First-principles data

| formula | space group | system | method | result | measured |
|---|---|---|---|---|---|
| Li2SnWO6 | #83 | - | PBEsol | C33 452.3 GPa; C44 62.79 GPa | - |
| SnSi3C2Ge2 | #156 | - | revPBE+D3(BJ) | C33 276.7 GPa; C44 54.91 GPa; Poisson's ratio (Hill) 0.240; H_V (empirical estimate) 8.886 GPa; longitudinal sound speed in the polycrystalline material 6.087 km s⁻¹; polycrystalline shear wave velocity 3.562 km s⁻¹ | - |
| MgCdSe2 | #122 | - | PBEsol | C33 62.17 GPa; C44 21.71 GPa | - |
| YSc2GaN4 | #139 | - | LDA | C33 403.7 GPa; C44 131.6 GPa; Poisson's ratio (Hill) 0.244; longitudinal sound speed in the polycrystalline material 8.248 km s⁻¹; polycrystalline shear wave velocity 4.800 km s⁻¹; θ_D from elastic constants 704.1 K | - |
| YScAs2 | #123 | - | PBEsol | C33 205.3 GPa; C44 38.89 GPa | - |
| In2AlP2As | #156 | - | PBEsol | C33 130.9 GPa; C44 29.64 GPa; Poisson's ratio (Hill) 0.287; H_V (empirical estimate) 5.101 GPa; longitudinal sound speed in the polycrystalline material 5.047 km s⁻¹; polycrystalline shear wave velocity 2.758 km s⁻¹ | - |
| SnGeSi8C10 | #160 | - | PBEsol | C33 506.2 GPa; C44 136.5 GPa; harmonic average of the effective mass of holes over crystal directions 0.615 m_0 | - |
| AlBP2 | #160 | - | LDA | C33 291.0 GPa; C44 65.48 GPa; Poisson's ratio (Hill) 0.220; H_V (empirical estimate) 11.52 GPa; longitudinal sound speed in the polycrystalline material 8.912 km s⁻¹; polycrystalline shear wave velocity 5.341 km s⁻¹ | - |
| SrCaPI | P4/mmm | - | WC | C33 130.4 GPa; C44 15.97 GPa | - |
| VN | #194 | - | PBEsol | C33 858.1 GPa; C44 319.6 GPa; Poisson's ratio (Hill) 0.221; longitudinal sound speed in the polycrystalline material 10.26 km s⁻¹; polycrystalline shear wave velocity 6.138 km s⁻¹; θ_D from elastic constants 993.5 K | VN (Fm-3m): Poisson's ratio 0.256 (film, VRH average of measured elastic constants), Debye temperature 420 K (calorimetric) |
| Mn6IrNiN2 | #123 | - | LDA | C33 674.7 GPa; C44 141.6 GPa | - |
| anti-Ruddlesden-Popper Ca4Sb2O | - | keeping the Ca4Bi2O lattice | r2SCAN+rVV10 | C33 85.06 GPa; C44 31.81 GPa; Poisson's ratio (Hill) 0.203; longitudinal sound speed in the polycrystalline material 5.002 km s⁻¹; polycrystalline shear wave velocity 3.055 km s⁻¹; θ_D from elastic constants 338.6 K | - |
| Si2SnGe | #115 | - | r²SCAN | C33 125.8 GPa; C44 61.65 GPa; Poisson's ratio (Hill) 0.215; H_V (empirical estimate) 7.684 GPa; longitudinal sound speed in the polycrystalline material 5.742 km s⁻¹; polycrystalline shear wave velocity 3.459 km s⁻¹ | - |
| NaBiSe2 | #166 | - | r²SCAN | C33 53.45 GPa; C44 23.23 GPa; Poisson's ratio (Hill) 0.243; longitudinal sound speed in the polycrystalline material 3.412 km s⁻¹; polycrystalline shear wave velocity 1.988 km s⁻¹; θ_D from elastic constants 219.1 K | - |
| wurtzite ZnS | P63mc | - | PBEsol | C33 139.1 GPa; C44 28.71 GPa; Poisson's ratio (Hill) 0.304; longitudinal sound speed in the polycrystalline material 5.298 km s⁻¹; polycrystalline shear wave velocity 2.811 km s⁻¹; θ_D from elastic constants 346.1 K | C33 138 GPa (single crystal, ultrasonic), C44 28.6 GPa, Poisson's ratio 0.31 (single crystal); ZnS (F-43m): transverse speed of sound 2.78 km/s (from the shear modulus and density); ZnS (phase not stated): Debye temperature 315 K (calorimetric, limit T to 0 K); ZnS (sphalerite, F-43m): longitudinal speed of sound 5.38 km/s |
| Al2PAs | P-4m2 | - | PBEsol | C33 117.3 GPa; C44 55.15 GPa; Poisson's ratio (Hill) 0.273; H_V (empirical estimate) 6.418 GPa; longitudinal sound speed in the polycrystalline material 6.663 km s⁻¹; polycrystalline shear wave velocity 3.724 km s⁻¹ | - |